Computed values

With DFT-PBEsol, we obtain for ruthenium tin selenide (RuSnSe) [No. 14] (remark: without LO-TO splitting) an ω_max(Γ) of 282 cm^-1.
With sX-LDA, we obtain for the alpha-PbO2-type MgF₂ (010) surface (t_film = 8.3 Å) a theoretical Eg of 8.8 eV. In the lab, bulk MgF2 (P42/mnm) shows a band gap of 12.4 eV (reflectance).
Calculations on Mo-site Ce in 2H-MoS₂ [No. 194] (1-in-8 replacement) with DFT-PBEsol yield a M_tot per cell of 0.000 Bohr magnetons and a largest on-site spin moment of 0.000 Bohr magnetons.
Calculations on the CsGeTaS₅ (100) surface [No. 2] (t_film = 13.2 Å) with SG4 (remark: doubtful: it includes the strain energy of another functional's geometry) yield a surface energy per unit area of 0.2 J m⁻².
Calculations on ordered CoGe₀.₂Si₀.₈ [No. 83] with PET-OMat-S (machine-learned potential) yield an atomic volume of 11 Å³/atom.
Calculations on As-site Te (site 4 of 5) in Ga₅AlPAs₅ [No. 8] (1-in-20 replacement) with WC yield a theoretical widest DOS gap near the Fermi level EF of 0.700 eV and a theoretical electronic gap between occupied and empty levels of 0.000 eV.
Calculations on a neutral Sn vacancy in intermetallic Mg₃Ag₃Sn [No. 176] (supercell size: 28 atoms, reference: pure elements) with MACE-MPA-0 (machine-learned potential) yield an energy of formation of 1.0 eV.
Calculations on Ga-site Pb (site 2 of 2) in In₂GeGa₂Te₅ [No. 8] (1-in-6 replacement) with MS1 (remark: doubtful: it includes the strain energy of another functional's geometry) yield a substitution energy of -0.1 eV.
Calculations on In2Au4BiSb [Amm2] with DFT-r2SCAN yield a lattice parameter along the a axis of 16.79 Å, a length of lattice vector b of 3.966 Å, a cell parameter along the c axis of 10.78 Å, a mass density of 12.48 g cm⁻³, an average distance from each atom to its closest neighbor of 2.835 Å and a mean nearest-neighbour (NN) distance of gold for a coordination number of 9 of 2.989 Å.
Calculations on a neutral Sr vacancy in Sr2CoReO6 [I4/m] (30-atom cell) with DFT-PBEsol yield a mean outward NN displacement Δr around the defect of 0.031 Å and a largest host-atom relaxation distance of 0.293 Å.
With mBEEF, we obtain for ZrTiMo2Ge2 [Pmn21] (remark: doubtful: it includes the strain energy of another functional's geometry) a formation enthalpy of -0.6 eV atom⁻¹.
Calculations on potassium silver carbide (KAgC₂) [No. 131] with DFT-r2SCAN yield an atomic volume of 25 Å³/atom.
Calculations on In-site Tl in sodium indium rhodium oxide (Na₂InRhO₄) [No. 10] (1-in-4 replacement) with DFT-HSE06 yield a theoretical widest DOS gap near the Fermi level EF of 2.947 eV and a theoretical electronic gap between occupied and empty levels of 2.947 eV.
Calculations on a neutral W vacancy (next to 2 S and 4 Se) in TaW₃S₅Se₃ [No. 6] (24 atoms per supercell) with r2SCAN+D3(BJ)-ATM (remark: doubtful: the average over energy may be far from the value at the Fermi level itself, and can even change the other way) yield an average DOS within approximately ±0.4 eV of the Fermi level of 0.115 states/eV per atom.
With DFT-PBEsol, we obtain for intermetallic Ca₄Ir [No. 221] an average DOS within approximately ±0.4 eV of the Fermi level of 0.657 states/eV per atom.
Calculations on Au2Cu2Sn [P4/mbm] with DFT-PBEsol yield an average DOS within approximately ±0.4 eV of the Fermi level of 0.265 states/eV per atom.
With DFT-HSE06, we obtain for a neutral interstitial C atom in potassium niobium ruthenium oxide (K₂NbRuO₆) [No. 225] (30 atoms per supercell) an average DOS within approximately ±0.4 eV of the Fermi level of 0.319 states/eV per atom.
Calculations on palladium bismuth phosphide (Pd₄BiP) [No. 8] with r2SCAN+SOC (remark: doubtful: it includes the strain energy of another functional's geometry) yield a formation enthalpy of -0.3 eV atom⁻¹.
Calculations on Cs₂Ga₂As₂O [No. 12] with HISS+SOC yield a conduction-band effective mass of 0.29 m0.
Calculations on the intermetallic Ti₄VIr₃ (100) surface [No. 139] (t_film = 6.5 Å) with PET-OMat-S (machine-learned potential) yield a surface energy per unit area of 2.1 J m⁻².
With MS1, we obtain for an ultrathin sheet of Y₂CI₂ [No. 164] (2 layers thick) a conduction-band effective mass of 0.35 m0.
With r2SCAN+SOC, we obtain for a neutral Si-on-Te antisite in BaAg2SiSe2Te2 [C2] (32-atom cell, from the pure elements) (remark: doubtful: it includes the strain energy of another functional's geometry) an energy of formation of 2.4 eV.
Calculations on an ultrathin sheet of BiSbSTe₂ with DFT-r2SCAN yield an average distance from each atom to its closest neighbor of 2.884 Å, a vertical height h between the lowest and highest atoms of 6.978 Å, a lattice parameter along the a axis of 4.218 Å, a length of lattice vector b of 7.373 Å and a mean nearest-neighbour (NN) distance of sulfur for a coordination number of 6 of 3.000 Å.
With MACE-MPA-0 (machine-learned potential), we obtain for monoclinic wolframite-type CuWO₄ (remark: not the ground state) an atomic volume of 12 Å³/atom. In the lab, CuWO4 (P-1) shows a volume of 11.10 Å³/atom (diffraction).